At the DFT-r2SCAN level, BiAsO4 (I4_1/amd) shows an average volume per atom of 14.2 A^3/atom. When BiAsO4 (P21/c) is measured, the volume is 13.35 Å³/atom (diffraction).